First-principles data

TiSi₂O₆ [C222], point defect Sb_Si, Sb doping level: 25%
functional: RPBE
remark: doubtful
net spin magnetization integrated over the cell: 1 Bohr magnetons

lanthanum lutetium aluminum oxide LaLuAl₂O₆ [R3]
functional: PBE
incompressibility: 166 GPa

barium gallium arsenide BaGa₂As₂ [P2₁/c]
functional: HSE06@PBE
calculated band-gap energy: 1.77 eV

ordered In₀.₇₅Ga₀.₂₅Se [P2₁/m]
functional: LDA
calculated minimum direct band gap: 0.199 eV

BaSrSnTiO₆ [Pmmm]
functional: rigid-ion Morse (force field)
remark: doubtful: the cell and its end members may not have kept one structure
alloy formation enthalpy from the P4/mmm parent compounds Ba₂SnTiO₆ and Sr₂SnTiO₆: 1.851 meV atom⁻¹

Sn₃Ge₃SeS₂Te₃(010) surface [Cm], film thickness 12.4 Å
functional: revPBE
electron affinity (EA): 3.72 eV

TiTa3C3 [R3m], Nb substituting for Ta (site 1 of 3), 1 in 12
functional: PBEsol
remark: doubtful: it includes the strain energy of another functional's geometry
ΔE_sub: 0.01 eV

ruthenium iridium nickel silicide RuIrNiSi₆ [Imm2], (100) slab, film thickness 3.9 Å
functional: PBEsol
work function: 4.77 eV

ZrTiO4 [P21/m]
functional: HSEsol
calculated band-gap energy: 5.04 eV
lab value: ZrTiO4 (alloy, Pbcn): band gap = 3.65 eV (diffuse reflectance at room temperature)

potassium tantalum oxide KTaO₃ [C2/m]
functional: PBEsol
mean interatomic distance between potassium and its 4 nearest neighbouring atoms: 2.681 Å

W₃Se₅S, two-dimensional crystal
functional: GFN1-xTB (tight binding)
remark: doubtful: the cell and its end members may not have kept one structure
mixing energy relative to isostructural WSe₂ and WS₂ sheets: -1.892 meV atom⁻¹

ordered Ta₀.₅Nb₀.₅N(11-20) surface [P-6m2], film thickness 4.4 Å
functional: r2SCAN
work function: 4.10 eV